Computed values

BaGeP<sub>2</sub>S<sub>6</sub> (No. 4)
functional: r2SCAN+rVV10
V/N: 24.3 Å3/atom

LiV<sub>2</sub>TcO<sub>9</sub> (No. 85)
functional: r²SCAN
V/N: 14.0 Å3/atom

OsRhAl2 (I4/mmm)
functional: r²SCAN
resistivity ρ at 300 K: 3.7 μΩ cm

Pd<sub>2</sub>Cd<sub>2</sub>In (No. 127)
functional: r²SCAN
formation enthalpy: -0.40 eV atom⁻¹

rutile TaO<sub>2</sub> (No. 136)
functional: r²SCAN
V/N: 11.7 Å3/atom
experimental value: TaO2 (I41/a): volume = 11.31 Å³/atom (diffraction)

ZnS<sub>2</sub>O<sub>4</sub> (No. 15)
functional: HSE06
calculated VBM–CBM gap: 2.85 eV

CaIn<sub>4</sub>Sn<sub>3</sub> (No. 123), wavelength: 532, thickness: 10
functional: PBE, from the optical spectrum
intraband plasma energy ħω_p: 6.39 eV

BaZnSbH (No. 156)
functional: r²SCAN
crystallographic density D<sub>x</sub>: 5.74 g cm⁻³
decomposition energy ΔE<sub>d</sub> (compound minus competing phases): -101 meV per atom
E<sub>coh</sub>: 2.92 eV atom⁻¹

HgPSeS<sub>2</sub> (No. 2)
functional: rev-vdW-DF2
magnetic moment: 0.00 μB/atom

ZrTe<sub>3</sub> (No. 11)
functional: r2SCAN+rVV10, for the best-conducting or the mean polarisation
lowest plasmon energy ħω_p (highest-conductivity or averaged polarization): 17.29 eV

MgSc2Te4 (R-3m)
functional: r2SCAN+rVV10
V/N: 28.9 Å3/atom

KNaB<sub>2</sub>O<sub>4</sub> (No. 146)
functional: GGA-PBEsol
crystallographic density D<sub>x</sub>: 2.42 g cm⁻³